Task: estimate the MEAM (force field) result for Mn2CrCo (Pmm2, No. 25).
Answer: volume 11.8 Å³/atom

Task: estimate the GW (G0W0@PBE) result for AlBN2 (P3m1, No. 156) (at 16 GPa).
Answer: calculated smallest direct gap 7.153 eV

Experimentally, In0.5Ga0.5P (alloy, F-43m) has an electron mass of 0.092 m_e (film, optically detected cyclotron resonance).
Q: What does DFT (PBE) give for ordered In0.5Ga0.5P (Cm, No. 8)?
A: The electron effective mass is 0.07 m_e.

Q: What does PET-OMAD-S (machine-learned potential) give for CdZnTe2 (P3m1) (-3% biaxial strain in the (0001) plane)?
A: The volume is 29.8 Å³/atom.

Task: estimate the DFT (PBE) result for Pb2Si2CGe3 (Cmm2, No. 35).
Answer: density of states within about 0.4 eV of the Fermi level 0.097 states/eV per atom

Task: estimate the DFT (r2SCAN) result for Sn6PAs3 (R-3m) (remark: doubtful).
Answer: density of states within about 0.2 eV of the Fermi level 0.254 states/eV per atom

Q: What does rigid-ion Morse (force field) give for MgNiTi2O6 (R3) (+1% biaxial strain in the (0001) plane)?
A: The energy relative to the unstrained cell is 2.659 meV/atom and the mean in-plane stress, positive in tension is 4.011 GPa.

Task: estimate the DFT (r2SCAN) result for Ag2V2O3Se3 (R3, No. 146) (at 4 GPa).
Answer: magnetic moment 0.23 μB/atom

Task: estimate the DFT (PBEsol) result for HfSiO4 (P-6m2) (-4.5% biaxial strain in the (0001) plane).
Answer: electron effective mass 0.69 m_e

Task: estimate the DFT (PBEsol) result for tetragonal perovskite PbVO3.
Answer: density of states within about 0.2 eV of the Fermi level 0.406 states/eV per atom, spin polarisation near the Fermi level 99.96 % and largest spin moment on one atom 0.961 μB

Q: What does Stillinger-Weber (force field) give for ordered Hg0.5Zn0.5S (P3m1, No. 156) (-0.8% uniaxial strain along [0001])?
A: The energy relative to the unstrained cell is 0.411 meV/atom and the uniaxial stress, positive in tension is -0.723 GPa.

Q: What does DFT (LDA) give for ordered AlAs0.75Sb0.25 (Cm, No. 8) (remark: without LO-TO splitting)?
A: The highest zone-center phonon is 368 cm-1.

Q: What does hybrid DFT (HSE06) give for a two-dimensional structure of VSnSe4 (remark: doubtful)?
A: The magnetic moment is 0.19 μB/atom.

Task: estimate the DFT (PBEsol) result for ordered Ge0.125Si0.875 (Pm, No. 6) (+2.4% uniaxial strain along [001]).
Answer: energy relative to the unstrained cell 5.777 meV/atom and uniaxial stress, positive in tension 3.791 GPa

Q: What does DFT (r2SCAN) give for Hf2ZrVO8 (Cmmm, No. 65) (-1.2% biaxial strain in the (001) plane)?
A: The volume is 11.7 Å³/atom.

In the lab, MgGeN2 (Pna21) shows a band gap of 4.28 eV (film, optical transmittance).
Q: What does GW (G0W0@PBE) give for MgGeN2 (P3m1, No. 156) (+1.5% uniaxial strain along [0001])?
A: The calculated band gap is 1.31 eV.

Task: estimate the PBE+D3(BJ) result for VReS2Te2 (P-6m2, No. 187).
Answer: density of states within about 0.2 eV of the Fermi level 0.668 states/eV per atom, spin polarisation near the Fermi level -22.63 % and largest spin moment on one atom 0.734 μB

Q: What does DFT (PBE) give for MnAu2 (I4/mmm, No. 139) (at 5 GPa)?
A: The Drude plasma energy (along c) is 6.244 eV, the resistivity times mean free path, ρλ (mean over directions) is 11.69 10⁻¹⁶ Ω m², the resistivity times mean free path, ρλ (in the basal plane) is 11.04 10⁻¹⁶ Ω m² and the resistivity times mean free path, ρλ (along c) is 13.24 10⁻¹⁶ Ω m².

Q: What does DFT (PBE) give for MoSeTe (P6_3mc, No. 186)?
A: The electron effective mass is 0.50 m_e.

Q: What does DFT (PBE) give for Li8SrMgB4O12 (P2/m, No. 10)?
A: The hole mass (harmonic mean over directions) is 5.935 m_e.

In experiments on WSi2 (I4/mmm), the volume is 13.48 Å³/atom (diffraction).
Task: estimate the SevenNet-l3i5 (machine-learned potential) result for C11b WSi2.
Answer: volume 13.7 Å³/atom

Task: estimate the WC result for Li2CdNb2O7 (I4/mmm, No. 139).
Answer: electron effective mass 0.42 m_e

Task: estimate the DFT (PBE) result for a two-dimensional structure of SnO (+4% uniaxial strain along a shortest lattice vector).
Answer: electron affinity 2.35 eV

Q: What does DFT (PBEsol) give for CdMgGa4O8 (F-43m) (-2% biaxial strain in the (001) plane) (remark: doubtful)?
A: The hole mass (harmonic mean over directions) is 1.077 m_e.

Q: What does DFT (PBEsol) give for SrSnO3 (Pm-3m, No. 221) (on the lattice of SrTiO3)?
A: The mean distance to the nearest neighbour is 2.109 Å and the mean distance from the Sn site to its 6 nearest neighbours is 1.948 Å.

Task: estimate the PET-OMAD-S (machine-learned potential) result for BeCd2Se2Te (P3m1, No. 156).
Answer: bulk modulus 53 GPa

Task: estimate the PBE+D3(BJ) result for Hf3SnSe8 (P-3m1, No. 164) (+1.6% biaxial strain in the (0001) plane).
Answer: volume 25.4 Å³/atom

Task: estimate the PET-OMat-S (machine-learned potential) result for Cu4SnSiO8 (P2/m) (+3% biaxial strain in the (001) plane).
Answer: volume 10.9 Å³/atom

Task: estimate the DFT (PBEsol) result for ordered Mg0.25Zn0.75S (P3m1, No. 156) (-1.5% biaxial strain in the (0001) plane).
Answer: energy relative to the unstrained cell 4.030 meV/atom and mean in-plane stress, positive in tension -2.185 GPa

Q: What does AM05 give for CuBiSe2 (R3m, No. 160)?
A: The volume is 27.1 Å³/atom.

Q: What does vdW-DF-C09 give for Fe4CoNi (Pm, No. 6) (remark: doubtful: it includes the strain energy of another functional's geometry)?
A: The formation energy is 0.02 eV/atom.

Q: What does SevenNet-l3i5 (machine-learned potential) give for TlCuAl2O4 (P-6m2, No. 187)?
A: The volume is 11.8 Å³/atom.